RbSn₂P₃O₁₂ (R-3) was studied in DFT (r2SCAN), where its length of lattice vector a equals 8.334 Å, its lattice parameter c equals 24.11 Å, its density ρ equals 4.176 g cm⁻³, its mean NN distance equals 1.660 Å, its minimum first-shell distance around Sn equals 2.024 Å and its largest Sn–ligand distance in the first coordination shell equals 2.047 Å. When it is measured, a = 8.34, c = 24.007 Å (293 K, diffraction) and the density is 4.187 g/cm³ (NASICON type, single crystal, 298 K, X-ray density, single-crystal X-ray diffraction).
Within DFT (PBE), B2 ZrRu (Pm-3m) (remark: without LO-TO splitting) is found to have a highest phonon wavenumber at q = 0 (without LO–TO splitting) of 181 1/cm.